formula & space group & case & experiment & method & remark & heat of formation [eV atom⁻¹] \\
\hline
PbSi5C3Ge3 & No. 6 & - & - & PET-OMat-S (machine-learned potential) & - & 0.32 \\
GeSn4C & No. 156 & - & - & PET-OMAD-S (machine-learned potential) & - & 0.49 \\
La5Sb3 & No. 193 & - & formation enthalpy -853.7 kJ/mol (300 K, direct-reaction isoperibol calorimetry) & PET-OMAD-S (machine-learned potential) & - & -0.97 \\
Ir2NiCoAl8 & No. 21 & - & - & MACE-MPA-0 (machine-learned potential) & - & -0.57 \\
CaMgAsI & No. 25 & - & - & DFT (LDA) & - & -1.06 \\
Hf4Al2CN & No. 164 & - & - & DFT-PBE & - & -0.90 \\
Sc5Al3N8 & P-6m2 & P-6m2 order with 25% unlike pairs & - & DFT-PBEsol & - & -1.65 \\
InB2N2P & Cm & - & - & DFT-PBEsol & - & -0.18 \\
FeC2N2S2 & No. 2 & - & - & optB88-vdW & doubtful: it includes the strain energy of another functional's geometry & 0.00 \\
ZrGe (zirconium monogermanide) & No. 225 & - & - & DFT-PBEsol & - & -0.82 \\
RhCu2Al3 & No. 42 & - & - & DFT-r2SCAN & - & -0.33 \\
HfSiO4 & P63mc & - & HfSiO4 (I41/amd): formation enthalpy -2050 kJ/mol (powder, 298 K, drop solution calorimetry) & MACE-MPA-0+D3(BJ) (machine-learned potential) & - & -3.15 \\
CuSnO2 & No. 99 & - & - & rev-vdW-DF2 & - & -0.96 \\
ZnHgSeTe & No. 156 & - & - & DFT-PBE & - & -0.31 \\
Hf3Nb5N8 & No. 25 & - & - & PET-OMat-S (machine-learned potential) & - & -1.34 \\
WTi3Si2V2 & No. 6 & - & - & MACE-MPA-0 (machine-learned potential) & doubtful & -0.20 \\
CaLaAl8 & No. 65 & - & - & DFT-PBE & - & -0.27 \\
BaSr2Zr3O9 & Cmmm & - & - & MACE-MPA-0 (machine-learned potential) & - & -3.36 \\
BiSb3S6 & - & 2D sheet & - & MACE-MPA-0+D3(BJ) (machine-learned potential) & - & -0.33 \\
ReSeTe & - & sheet & - & DFT-PBEsol & doubtful: it includes the strain energy of another functional's geometry & 0.14 \\
VMo2N3 & No. 187 & - & - & SevenNet-0 (machine-learned potential) & - & -0.68 \\
P2O3 & Fd-3m & - & P4O6 (P21/m): formation enthalpy -1640 kJ/mol (298 K, relative to white phosphorus) & r²SCAN+D4 & - & -1.66 \\
Pd3PtGe2Ga2 & No. 6 & - & - & vdW-DF & doubtful: it includes the strain energy of another functional's geometry & -0.34 \\
HfTaC & No. 156 & - & - & WC & - & -0.63 \\